DFT results

ordered Hf<sub>0.5</sub>Ti<sub>1.5</sub>Al in P-3m1, no. 164
functional: MACE-MPA-0 (machine-learned potential)
ΔE<sub>f</sub>: -0.32 eV/atom

L12 CrPt<sub>3</sub> in Pm-3m, no. 221, -0.75% (001) biaxial strain
functional: BEEF-vdW
total magnetic moment per atom: 0.69 Bohr magnetons per atom
lab value: CrPt3 (Pm-3m): net moment 0.63 μB/atom (from the magnetisation, on an annealed alloy)

TlVF6 in R-3m
functional: r2SCAN
reciprocal of the direction-averaged inverse hole effective mass: 1.180 m0

Hf<sub>4</sub>FeNi in P4/mmm, no. 123
functional: HSE06
remark: without LO-TO splitting
ω<sub>max</sub>(Γ): 205 cm-1

Ta<sub>2</sub>O<sub>5</sub> in Pmmn, no. 59, uniaxially strained by -2% along [001]
functional: PBEsol
Γ-point frequency of the computational cell's topmost phonon branch: 993.2 cm-1
ΔE vs. the undeformed cell: 10.19 meV/atom
longitudinal stress in uniaxial tension (+) or compression (−): -13.13 GPa

La2AsTe in R-3m, +1% biaxial strain in the (11-20) plane, other dimensions held
functional: PBEsol
electronic density of states near the Fermi level (within about 0.2 eV): 0.450 states/eV per atom
Fermi-surface average of v<sub>F</sub>: 5.295 10⁵ m/s
ΔE vs. the undeformed cell: 2.870 meV/atom
avg. in-plane stress (+ = tension): 1.469 GPa

kesterite Cu2ZnSnSe4 in I-4
functional: PET-OMAD-S+D3(BJ) (machine-learned potential)
remark: without LO-TO splitting
ω<sub>max</sub>(Γ): 232 cm-1
lab value: highest zone-centre phonon 236 cm⁻¹ (powder, Raman)

Sc<sub>3</sub>In<sub>3</sub>GaN<sub>7</sub> in R3m, no. 160
functional: r2SCAN
V/N: 11.6 Å³/atom

SrCoO6Br in P312
functional: DD-RSH-CAM
calculated minimum direct band gap: 5.782 eV

RuAuZn<sub>2</sub> in Fm-3m, no. 225
functional: LDA
electronic density of states near the Fermi level (within about 0.2 eV): 0.367 states/eV per atom
Fermi-surface average of v<sub>F</sub>: 5.616 10⁵ m/s

BaLiSi in P6<sub>3</sub>/mmc, no. 194
functional: r²SCAN+SOC
electronic density of states near the Fermi level (within about 0.2 eV): 1.470 states/eV per atom

Cd<sub>4</sub>Pb<sub>2</sub>SSe<sub>5</sub> in P3m1, no. 156
functional: PBEsol
V/N: 30.3 Å³/atom

B3 AlAs, uniaxially strained by +3% along [110]
functional: WC
calculated energy gap: 1.15 eV
lab value: unstrained AlAs (F-43m): band gap 2.15 eV (300 K)

TiMnAu<sub>4</sub> in C2/m, no. 12
functional: SevenNet-l3i5 (machine-learned potential)
remark: without LO-TO splitting
ω<sub>max</sub>(Γ): 181 cm-1

CaBr<sub>3</sub> in P-1, no. 2
functional: evGW0@PBEsol
calculated energy gap: 4.35 eV

La<sub>2</sub>W<sub>4</sub>Pb<sub>3</sub>SiC<sub>2</sub> in I4mm, no. 107
functional: rev-vdW-DF2
electronic density of states near the Fermi level (within about 0.4 eV): 0.630 states/eV per atom